Formula, Symmetry, Method, Remark, Formation energy [eV per atom], experiment
Hf2SiGeTe8, Pmmm, DFT-PBEsol, -, -0.20, -
SrCaPb2O6, I-42m, DFT-PBEsol, -, -1.77, -
SrCaHf2O6, P4/mmm, DFT-r2SCAN, doubtful: it includes the strain energy of another functional's geometry, -3.65, -
Ti2W, Cmmm, DFT-PBEsol, -, 0.03, -
GdGaO3, R3c, DFT-PBEsol, -, -2.76, -
TaWS2Te2, P-6m2, revTPSS, doubtful: it includes the strain energy of another functional's geometry, -0.57, -
AuAg2Sb2, Aea2, DFT-PBEsol, -, 0.12, -
cubic TiH2, -, DFT-PBE, -, -0.49, "formation enthalpy -144.4 kJ/mol (powder, experimental value quoted from a compilation)"
paraelectric LiNbO3, -, DFT-r2SCAN, -, -2.83, LiNbO3 (R3c): formation enthalpy -1338 kJ/mol
PbSi5, P3m1, DFT-PBEsol, -, 0.23, -
Hf8O13, R-3, AM05, doubtful: it includes the strain energy of another functional's geometry, -3.08, -
ordered Ta0.5Nb0.5P, Imm2, PET-MAD-S 1.6 (machine-learned potential), -, -1.06, -